formula & symmetry & system & method & remark & result & expt. \\
\hline
rhombohedral Se & R-3m & under an applied pressure of 8 GPa & PET-OMat-S+D3(BJ) (machine-learned potential) & - & mean atomic volume 20.3 Å3/atom & Se (P21/c) at ambient pressure: volume = 29.25 Å³/atom (150 K, diffraction) \\
monoclinic C10F4N4S4 & P21/c & - & PET-MAD-S 1.6+D3(BJ) (machine-learned potential) & - & frequency of the lowest Γ-point optical mode (negative values denote imaginary frequencies) 15.16 cm⁻¹ & - \\
KMg4Bi3 & R-3m & - & MACE-MPA-0 (machine-learned potential) & - & C44 9.61 GPa; isotropic Poisson ratio (VRH) 0.278; polycrystalline longitudinal sound velocity 2.708 km s⁻¹; polycrystalline shear wave velocity 1.503 km s⁻¹; θD from the mean sound velocity 154.6 K & - \\
tetragonal CO2 & P42/mnm & under an applied pressure of 2 GPa & sX-LDA & - & theoretical electronic band gap 7.99 eV & - \\
triclinic LiSn2Cl5 (lithium tin chloride) & P1 & - & DFT-r2SCAN & - & electron effective mass m* 0.66 mₑ & - \\
rhombohedral MgTi2C (magnesium titanium carbide) & R3m & - & DFT-HSE06 & - & theoretical electronic band gap 0.00 eV & - \\
rhombohedral Zr5Zn2C3 (zirconium zinc carbide) & R-3m & - & r²SCAN+SOC & - & near-Fermi-level density of states (DOS, window half-width ≈ 0.2 eV) 0.517 states/eV per atom & - \\
monoclinic Cu3AgZn2Si2Te8 & C2 & - & DFT-HSE06 & - & mean atomic volume 27.6 Å3/atom & - \\
tetragonal FeNi5Al intermetallic & P4/mmm & - & DFT-PBEsol & not the ground state & theoretical density 7.613 g/cm3; average nearest-neighbor distance 2.424 Å; unit cell dimension a 3.469 Å; c 6.820 Å; ⟨dNN⟩ (Fe site, 12-fold coordination) 2.452 Å & - \\
AgBC4N4 & P-43m & at 6 GPa & DFT-HSE06 & - & theoretical electronic band gap 5.80 eV & - \\
orthorhombic TaMnNi5Rh intermetallic & Pmmm & uniaxial strain ∥ [010]: +0.8% & DFT (LDA) & - & magnetic moment per atom 0.50 μ_B/atom & - \\
rhombohedral RaSnF6 (radium tin fluoride) & R-3 & - & PET-MAD-S 1.6+D3(BJ) (machine-learned potential) & without LO-TO splitting & highest phonon wavenumber at q = 0 (without LO–TO splitting) 509 cm⁻¹ & - \\
tetragonal ScRuC2 (scandium ruthenium carbide) & P4/nmm & - & DFT-r2SCAN & without LO-TO splitting & highest phonon wavenumber at q = 0 (without LO–TO splitting) 1213 cm⁻¹ & - \\
KLaTi2O6 & Amm2 & - & SCAN & - & electron effective mass m* 0.70 mₑ & - \\
TaAu3 & Pmmn & - & vdW-DF2 & - & near-Fermi-level density of states (DOS, window half-width ≈ 0.2 eV) 0.439 states/eV per atom & - \\
trigonal ordered Mg0.125Cd0.5Zn0.375S & P3m1 & uniaxial strain ∥ [0001]: +0.8% & GAM & - & directionally averaged hole effective mass (harmonic mean) 0.622 mₑ & - \\